Calculated properties

Within HSE06, WNb2Al in P4/mmm is found to have an electronic density of states near the Fermi level (within about 0.2 eV) of 0.525 states/eV per atom, a mean carrier speed at the Fermi energy of 3.805 10⁵ m/s, an isotropic shear modulus μ (Hill approximation) of 86.38 GPa, a VRH Young's modulus of 225.9 GPa, an elastic stiffness constant C11 of 282.5 GPa and an elastic stiffness constant C12 of 165.2 GPa.
Cu2S2Se2SiZn in Fmm2 was studied in BLYP, where its E_f equals -0.50 eV atom⁻¹.
Within PET-OMat-S (machine-learned potential), Co2ZnZr in I4/mmm (on the lattice of VCo2Zn) (remark: without LO-TO splitting) is found to have a highest optical phonon frequency at Γ of 293 cm⁻¹.
NiRuSc2 in Fm-3m was studied in r2SCAN (remark: doubtful: two programs disagree under PBEsol), where its bulk resistivity at room temperature equals 5.3 micro-ohm cm.
S5Sb4 in P21 (at 1 GPa) was studied in HSE06+D3(BJ), where its theoretical VBM–CBM gap equals 1.83 eV.
Ba3S6Sc2 in I4/mmm was studied in r2SCAN, where its hole effective mass (harmonic mean over directions) equals 0.649 m_e.
In the lab, unstrained RuSn2 (I4/mcm) shows a volume of 19.37 Å³/atom (diffraction). Within HSE06, RuSn2 in I4/mcm (+1% biaxial strain in the (110) plane) is found to have an average volume per atom of 19.5 Å3/atom.
Within LDA, Ag2In2TeS3 in C2 is found to have an average volume per atom of 25.3 Å3/atom.
Ca5VO6 in C2/m (+1% uniaxial strain along [010]) was studied in HSE06 (remark: not the ground state), where its lowest zone-centre optic mode frequency (negative when imaginary) equals 183.8 cm⁻¹.
Within HISS, CaIr4Y in F-43m (+3% biaxial strain in the (001) plane) is found to have an average volume per atom of 18.0 Å3/atom.
Within PBEsol, AgAuScY in P4mm is found to have a bulk modulus of 93 GPa.
BrHSeTl2 in P21/m (+2.4% biaxial strain in the (001) plane, other dimensions held) was studied in HSE06, where its theoretical VBM–CBM gap equals 2.26 eV.